Calculated properties

We ran HSE06@PBE on the (11-20) surface of α-germanium(II) telluride (d_slab = 8.3 Å) and found that its theoretical Eg (direct) is 1.058 eV.
Measurements on bulk HfO2 (monoclinic, P21/c) find a smallest direct gap of 5.61 eV (powder, 300 K, diffuse reflectance). When the (100) surface of rutile hafnium(IV) oxide (P42/mnm) (d_slab = 7.3 Å) is calculated with HSE06@PBE, the theoretical Eg (direct) is 5.768 eV.
Experimentally, bulk Si3N4 (cubic spinel, Fd-3m) has a band gap of 4.8 eV (powder, soft X-ray absorption and emission spectroscopy). When the (0001) surface of β-Si3N4 (P63/m) (5.8 Å film) is calculated with PW91, the theoretical Eg (direct) is 2.310 eV.
We ran HSE06@PBE on the (010) surface of monoclinic indium orthotantalate (d_slab = 11.6 Å) and found that its theoretical Eg (direct) is 4.874 eV.
When a (110)-cut slab of indium monophosphide (thickness ~8 Å, Sb replacing the outermost P atoms) is calculated with DFT-PBEsol, the theoretical Eg (direct) is 0.656 eV.
When bulk MgSe (zinc blende, F-43m) is measured, the band gap is 4.05 eV (300 K). When the (11-20) surface of wurtzite magnesium selenide (d_slab = 4.2 Å) is calculated with PBE+D3(BJ), the theoretical Eg (direct) is 3.289 eV.
In experiments on GaTe0.5Se0.5 (alloy, monoclinic, C2/m), the band gap is 1.8 eV (nanostructure, photoluminescence). When ordered GaTe0.5Se0.5 (R3m) is calculated with HSE06@PBE, the theoretical Eg (direct) is 1.023 eV.
Experiment gives BP (F-43m) a smallest direct gap of 4.25 eV (film, photo- and electroreflectance). When the (110) surface of zinc blende boron monophosphide (d_slab = 8.0 Å) is calculated with hybrid DFT (HSE06), the theoretical Eg (direct) is 2.033 eV.
When the (10-10) surface of CdSn2Te3 (P-3m1) (11.6 Å film) is calculated with DFT-PBE, the theoretical Eg (direct) is 0.590 eV.
We ran HSEsol on Pb3S2Se (Immm) and found that its theoretical Eg (direct) is 0.620 eV.
We ran HSE06+D3(BJ) on ordered Sn0.5Ge0.5N (Ima2) and found that its theoretical Eg (direct) is 2.054 eV.
We ran PBE0@PBE on the (110) surface of zinc blende Si0.5Ge0.5 (F-43m) (H-passivated thin film, t = 7.8 Å) and found that its theoretical Eg (direct) is 2.494 eV.
We ran DFT-PBEsol on the (001) surface of Li4NH (I41/a) (4.9 Å film) and found that its theoretical Eg (direct) is 1.191 eV.
When Sc2BiSbSe4Te2 (Cm) is calculated with hybrid DFT (HSE06), the theoretical Eg (direct) is 0.894 eV.
We ran PBE0@PBE on the (11-20) surface of alpha-lithium aluminium oxide (R-3m) (d_slab = 9.8 Å) and found that its theoretical Eg (direct) is 5.916 eV.
In experiments on bulk PbTe (rocksalt, Fm-3m), the smallest direct gap is 0.32 eV (300 K, direct). We ran DFT-PBEsol on the (001) surface of rock salt lead monotelluride (Fm-3m) (d_slab = 16.1 Å) and found that its theoretical Eg (direct) is 0.735 eV.
We ran HSE06@PBE on the (010) surface of ordered Ga0.25Al0.75P0.25As0.75 (Cm) (d_slab = 4.0 Å) and found that its theoretical Eg (direct) is 2.758 eV.
We ran HSE06@PBE on the (11-20) surface of ordered Hg0.5Zn0.5S (R3m) (d_slab = 5.9 Å) and found that its theoretical Eg (direct) is 2.534 eV.
Experiment gives Al0.75Ga0.25N (alloy, wurtzite, P63mc) a band gap of 5.25 eV (film, 300 K, deep-UV photoluminescence). We ran HSE06@PBE on the (010) surface of GaAl3N4 (Cm) (4.7 Å film) and found that its theoretical Eg (direct) is 2.971 eV.
When the (100) surface of Pb5Se4Te (C2/m) (6.3 Å film) is calculated with DFT-PBE, the theoretical Eg (direct) is 0.609 eV.
Experimentally, BN (hexagonal layered, P63/mmc) has a smallest direct gap of 6.36 eV (film, 300 K, photocurrent excitation spectroscopy). When an ultrathin sheet of boron nitride (P-6m2) (N = 4 layers) is calculated with HSE06@PBE, the theoretical Eg (direct) is 5.840 eV.
We ran LDA (VWN) on an ultrathin sheet of MoSSe (P-3m1) (N = 2 layers) and found that its theoretical Eg (direct) is 1.658 eV.
We ran HSE06@PBE on the (11-20) surface of PbSnSSe (R3m) (6.3 Å film) and found that its theoretical Eg (direct) is 1.064 eV.
When rhombohedral tetraaluminium tricarbide is calculated with DFT-PBE, the theoretical Eg (direct) is 2.000 eV.
Experimentally, bulk Sb2S3 (Pnma) has a smallest direct gap of 1.72 eV (single crystal, direct, optical absorption). When a sheet of Sb2S3 (Pnma) (2 layers) is calculated with HSE06@PBE, the theoretical Eg (direct) is 1.917 eV.
Experiment gives MgF2 (P42/mnm) a band gap of 12.2 eV. When rutile magnesium difluoride is calculated with WC, the theoretical Eg (direct) is 6.775 eV.
We ran DFT (r2SCAN) on the (11-20) surface of Al4P2AsSb (R3m) (6.1 Å film) and found that its theoretical Eg (direct) is 0.356 eV.
In the lab, In2O3 (Ia-3) shows a band gap of 2.7 eV. When diindium trioxide (C2/m) is calculated with DFT-PBEsol, the theoretical Eg (direct) is 0.896 eV.
We ran DFT (LDA) on the (100) surface of Si2CGe (Pmn21) (d_slab = 10.2 Å) and found that its theoretical Eg (direct) is 0.712 eV.
We ran PBE+D3(BJ) on an ultrathin sheet of HfSn2S5Se (Cm) (N = 2 layers) and found that its theoretical Eg (direct) is 1.201 eV.
When the (11-20) surface of YAl3N4 (P3m1) (d_slab = 4.9 Å) is calculated with hybrid DFT (HSE06), the theoretical Eg (direct) is 2.599 eV.
In the lab, bulk Cs2O (R-3m) shows a smallest direct gap of 2.2 eV (powder, 4.2 K, optical absorption). We ran HSEsol on the (11-20) surface of anti-CdCl2-type Cs2O (R-3m) (6.2 Å film) and found that its theoretical Eg (direct) is 1.735 eV.